DFT results

With r²SCAN, we obtain for tetragonal MgAg2SnSe4 (space group I-4) a unit-cell parameter a of 6.106 Å, a c-axis lattice parameter of 11.76 Å, a D_calc of 5.109 g/cm³ and a mean distance to the closest neighbouring atom of 2.584 Å. With HSE, we obtain for tetragonal SrMoO4 (at 8 GPa) a unit-cell parameter a of 5.286 Å, a c-axis lattice parameter of 11.57 Å, a D_calc of 5.084 g/cm³, a mean distance to the closest neighbouring atom of 1.880 Å, a distance from oxygen to the closest atom in its first coordination shell of 1.755 Å and a distance from oxygen to the furthest atom in its first coordination sphere of 1.755 Å. Experiment gives SrMoO4 (I41/a) at ambient pressure a = 5.403, c = 12.041 Å (298 K, diffraction). Experiment gives SrMoO4 (scheelite, I41/a) at ambient pressure a density of 4.662 g/cm³. Calculations on monoclinic Ta8Nb2Pd (space group C2/m) (-1.6% strain applied along the [010] axis) with r²SCAN yield a unit-cell parameter a of 16.77 Å, a cell parameter along the b axis of 3.264 Å, a c-axis lattice parameter of 7.355 Å, a D_calc of 14.87 g/cm³, a mean distance to the closest neighbouring atom of 2.834 Å and a distance from niobium to the closest atom in its first coordination shell of 2.830 Å. Calculations on HfFe4Pt (space group F-43m) (spins parallel) with GGA-PBEsol yield a unit-cell parameter a of 6.747 Å, a D_calc of 12.91 g/cm³ and a mean distance to the closest neighbouring atom of 2.517 Å. Calculations on cubic MgPtNiIn (space group F-43m) (-1% strain applied along the [111] axis) with r²SCAN yield a unit-cell parameter a of 6.292 Å, a D_calc of 10.48 g/cm³, a mean distance to the closest neighbouring atom of 2.696 Å, a distance from magnesium to the closest atom in its first coordination shell of 2.691 Å, a distance from magnesium to the furthest atom in its first coordination sphere of 2.736 Å and a mean lateral strain ε_lat of 0.269 %. With HSE, we obtain for Föppl-structure LiO a unit-cell parameter a of 3.120 Å, a c-axis lattice parameter of 7.611 Å, a D_calc of 2.375 g/cm³, a mean distance to the closest neighbouring atom of 1.775 Å, a distance from lithium to the closest atom in its first coordination shell of 1.952 Å and a distance from lithium to the furthest atom in its first coordination sphere of 2.137 Å. Measurements on LiO (P63/mmc) find a = 3.183, c = 7.726 Å (diffraction) and a density of 2.31 g/cm³. Calculations on tetragonal RhCo3Al4 (space group P4/mmm) (+2.25% strain applied along the [001] axis) with r²SCAN yield a unit-cell parameter a of 2.849 Å, a c-axis lattice parameter of 11.69 Å, a D_calc of 6.780 g/cm³, a mean distance to the closest neighbouring atom of 2.476 Å, a distance from rhodium to the closest atom in its first coordination shell of 2.560 Å and a distance from rhodium to the furthest atom in its first coordination sphere of 2.992 Å. Calculations on C14H16N2O6 (space group P-1) (at 4 GPa) with r2SCAN+D3(BJ) yield a unit-cell parameter a of 3.795 Å, a cell parameter along the b axis of 8.330 Å, a c-axis lattice parameter of 8.923 Å, a D_calc of 1.851 g/cm³ and a mean distance to the closest neighbouring atom of 1.170 Å. Calculations on orthorhombic Co7Ni5 (space group Pmm2) (+3% strain applied along the [001] axis) with GGA-PBEsol yield a unit-cell parameter a of 2.419 Å, a cell parameter along the b axis of 7.278 Å, a c-axis lattice parameter of 7.146 Å, a D_calc of 9.318 g/cm³, a mean distance to the closest neighbouring atom of 2.415 Å and a distance from nickel to the closest atom in its first coordination shell of 2.419 Å. With HSE06+D3, we obtain for monoclinic C2H4N2Se2 (space group P2_1/c) (at 0.5 GPa) a unit-cell parameter a of 4.058 Å, a cell parameter along the b axis of 8.155 Å, a c-axis lattice parameter of 8.324 Å, a D_calc of 2.684 g/cm³, a mean distance to the closest neighbouring atom of 1.205 Å and a distance from hydrogen to the closest atom in its first coordination shell of 1.029 Å. With r²SCAN, we obtain for rhombohedral RhFeNi2O6 (space group R3) (R3 site ordering, fraction of unlike pairs = 100%) a unit-cell parameter a of 4.988 Å, a c-axis lattice parameter of 13.56 Å, a D_calc of 6.346 g/cm³ and a mean distance to the closest neighbouring atom of 1.947 Å. Calculations on tetragonal SrCu2SiS4 (space group P-42c) (at 6 GPa) with HSE yield a unit-cell parameter a of 5.297 Å, a c-axis lattice parameter of 11.32 Å, a D_calc of 3.878 g/cm³, a mean distance to the closest neighbouring atom of 2.243 Å, a distance from strontium to the closest atom in its first coordination shell of 2.730 Å and a distance from strontium to the furthest atom in its first coordination sphere of 2.730 Å. In experiments on SrCu2SiS4 (phase not stated) at ambient pressure, the density is 3.825 g/cm³ (X-ray density, trigonal). With GGA-PBEsol, we obtain for monoclinic FePd2Ni (space group P2/m) (at 12 GPa) a unit-cell parameter a of 4.429 Å, a cell parameter along the b axis of 2.629 Å, a c-axis lattice parameter of 4.538 Å, a D_calc of 10.96 g/cm³, a mean distance to the closest neighbouring atom of 2.566 Å and a distance from palladium to the closest atom in its first coordination shell of 2.566 Å. With r²SCAN, we obtain for orthorhombic CuAg5 (space group Cmmm) (-3% (001) biaxial strain) a unit-cell parameter a of 3.906 Å, a cell parameter along the b axis of 11.69 Å, a c-axis lattice parameter of 4.229 Å, a D_calc of 10.37 g/cm³, a mean distance to the closest neighbouring atom of 2.726 Å and a distance from copper to the closest atom in its first coordination shell of 2.711 Å. With r2SCAN+D3(BJ), we obtain for triclinic C10H18Br2N4S2Sn (space group P-1) (at 1.5 GPa) a unit-cell parameter a of 6.676 Å, a cell parameter along the b axis of 7.051 Å, a c-axis lattice parameter of 8.426 Å, a D_calc of 2.372 g/cm³, a mean distance to the closest neighbouring atom of 1.212 Å and a distance from carbon to the closest atom in its first coordination shell of 1.072 Å. When C10H18Br2N4S2Sn (P-1) is measured, a = 8.641, b = 7.236, c = 7.337 Å (293 K, X-ray diffraction, on the paper's own axes). Calculations on orthorhombic WV2C (space group Cmcm) (+1% strain applied along the [100] axis) with r²SCAN yield a unit-cell parameter a of 3.055 Å, a cell parameter along the b axis of 8.648 Å, a c-axis lattice parameter of 6.872 Å, a D_calc of 10.89 g/cm³, a mean distance to the closest neighbouring atom of 2.217 Å and a distance from vanadium to the closest atom in its first coordination shell of 2.160 Å.